When the (201) surface of SrCa2CdO4 in Cmmm is calculated with the study of adsorption in HSE06 (starting from r2SCAN's structures), the DFT-HSE06 adsorption energy of atomic fluorine is 0.95 eV.
When HfScSi$_{2}$ in Amm2 is calculated with r²SCAN, the mean atomic volume is 17.4 Å3/atom.
When a B$_{12}$Mg(110) slab in Fm$\bar{3}$m is calculated with r²SCAN, the E$_{surf}$ is 2.22 J/m^2.
When In3AlP4 in P-43m is calculated with an optimally tuned hybrid with spin-orbit coupling, the calculated E$_{g}$ is 2.06 eV. Experiment gives In3AlP4 (alloy, P63mc) a band gap of 2.05 eV (nanostructure, 300 K, cathodoluminescence).
We ran r²SCAN on As$_{3}$PSn$_{2}$Zn$_{2}$ in C2 and found that its modulus of rigidity is 38 GPa and its elastic modulus is 94 GPa.
When Si$_{3}$Ti$_{2}$ in Immm is calculated with r²SCAN, the formation energy is -0.52 eV atom⁻¹.
We ran r²SCAN on the (111) surface of AgCu2AsS4 in I-42m (remark: may be polar) and found that its E$_{surf}$ is 0.39 J/m^2.
When CrPRu in Pnma is calculated with r²SCAN, the density is 7.63 g/cm^3, the decomposition energy (negative if stable) is -143 meV/atom and the cohesive energy (E$_{coh}$) is 5.02 eV atom⁻¹.
We ran HSE06 on realgar (As$_{4}$S$_{4}$) in P2$_{1}$/c and found that its calculated smallest valence-to-conduction band separation at the same k-point is 2.68 eV and its calculated E$_{g}$^SOC is 2.54 eV. Experimentally, it has a band gap of 2.4 eV (single crystal, photoconductivity threshold).
We ran r2SCAN+rVV10, averaged at 300 K on CaPbAl4O8 in Imm2 and found that its average effective mass of holes is 4.23 m₀.
When delafossite CuFeO$_{2}$ is calculated with r²SCAN, the modulus of rigidity is 49 GPa and the elastic modulus is 134 GPa.
When N$_{5}$ScZr$_{4}$ in I4/m is calculated with r²SCAN, the modulus of rigidity is 167 GPa and the elastic modulus is 411 GPa.
We ran r²SCAN on CoGa$_{5}$Hf in P4/mmm and found that its mean atomic volume is 15.7 Å3/atom.
We ran r²SCAN on MnN$_{3}$Zr$_{2}$ in Immm (no spin) and found that its formation energy is -1.37 eV atom⁻¹.
When Sc2OsZn in Fm-3m is calculated with r2SCAN+rVV10, the mean atomic volume is 17.0 Å3/atom.
We ran r²SCAN on Pt3Bi2Se2 in C2/m and found that its mean atomic volume is 23.1 Å3/atom.